Co1 Ir1 Mo2 (P4/mmm, no. 123) / DFT-PBEsol / density of states within about 0.4 eV of the Fermi level: 0.777 states/eV per atom
InAl2N2As (Cm), neutral Al vacancy (site 1 of 4), 36-atom cell, from the pure elements / MACE-MPA-0 (machine-learned potential) (remark: doubtful: a label or description may not fit the structure that was computed) / formation energy: 2.75 eV
Ca1 P1 Pt3 (C2/m, no. 12) / DFT-r2SCAN / density of states within about 0.4 eV of the Fermi level: 0.385 states/eV per atom
Ga2 Hg1 S2 Se2 (P1, no. 1), neutral Ga vacancy defect (site 1 of 2), 35-atom simulation cell / DFT-PBEsol (remark: doubtful) / theoretical widest gap near the Fermi level: 0.692 eV
As2 Ga3 In2 N3 (Cm, no. 8), (010) slab, slab thickness = 5.4 Å / HISS / theoretical smallest direct gap: 1.810 eV
Al4 Ti2 Y1 (I4/mmm, no. 139) / PBEsol+DMFT / largest lasting moment of a d shell in the paramagnet: 0.350 μB / largest instantaneous moment of a d shell: 1.681 μB / mass enhancement of the quasiparticles: 1.212
C3 Si1 Ta2 W2 (C2/m, no. 12), (010) slab, slab thickness = 6.1 Å / DFT-PBEsol / work function: 4.67 eV
Sc2 Y1 Zn1 (P4mm, no. 99), neutral Zn antisite on the Sc site (13-fold site), 32-atom simulation cell / OFR2 / density of states within about 0.4 eV of the Fermi level: 1.326 states/eV per atom
YCuPb (P63mc), (10-10) surface, 7.9 Å film / DFT-PBEsol / surface energy: 1.45 J/m2
Cd3HgO4 (Pmn21), (110) surface, 9.6 Å film / DFT-HSE06 (remark: doubtful: it includes the strain energy of another functional's geometry) / surface energy: 0.73 J/m2
1T-TiSe2 (P-3m1) / TM (remark: doubtful: the average over energy may be far from the value at the Fermi level itself, and can even change the other way) / density of states within about 0.4 eV of the Fermi level: 0.321 states/eV per atom
L12 MnNi3 (Pm-3m) / DFT-PBEsol / density of states within about 0.4 eV of the Fermi level: 1.114 states/eV per atom / spin polarisation near the Fermi level: 18.78 % / largest spin moment on one atom: 3.050 μB; vs measured: ordered moment 3.15 μB (for Mn, atomically ordered alloy, approximate value)
orthorhombic copper metagermanate / rVV10+SOC (remark: not the ground state) / largest spin moment on one atom: 0.625 μB / largest orbital moment on one atom, in size: 0.038 μB
IrNi2 (I4/mmm), (001) surface, 15.4 Å film / HSE12 / work function: 4.72 eV
Mg2GeO4 (Pnma) / DFT-PBEsol / volume: 10.9 Å³/atom; vs measured: Mg2GeO4 (Fd-3m): volume 10.01 Å³/atom (diffraction)
MoP (I41md), (110) surface, 5.6 Å film / DFT-r2SCAN / surface energy: 2.13 J/m2
Ag1 Sc1 Se2 (P2_12_12_1, no. 19), (001) slab, slab thickness = 6.5 Å / DFT-PBEsol / ionization energy: 6.01 eV
Ir4 Zr3 (R-3, no. 148), Pt substituting for Ir (14-fold site), site fraction 1/16 / DFT (LDA) / density of states within about 0.4 eV of the Fermi level: 0.584 states/eV per atom
TiNb2Ga4 (I4/mmm), (101) surface, 12.6 Å film / DFT-PBEsol / density of states within about 0.2 eV of the Fermi level: 0.559 states/eV per atom
BaAgGa3 (I4mm) / DFT (LDA) / density of states within about 0.2 eV of the Fermi level: 0.431 states/eV per atom
Au1 Ba1 Co1 P1 (P4/nmm, no. 129) / DFT-PBEsol / theoretical band gap: 0.00 eV
HfPtS2Se2 (P-3m1) / r²SCAN+rVV10 / lattice constant a: 3.663 Å / lattice constant c: 11.56 Å
Sr3Cu2Ge3 (Cmcm), neutral Ge interstitial, 32-atom cell / DFT-r2SCAN / largest shift of a host atom: 0.460 Å
Au1 Ni1 Sb1 (F-43m, no. 216), (110) slab, slab thickness = 8.5 Å / DFT-PBEsol / density of states within about 0.2 eV of the Fermi level: 0.579 states/eV per atom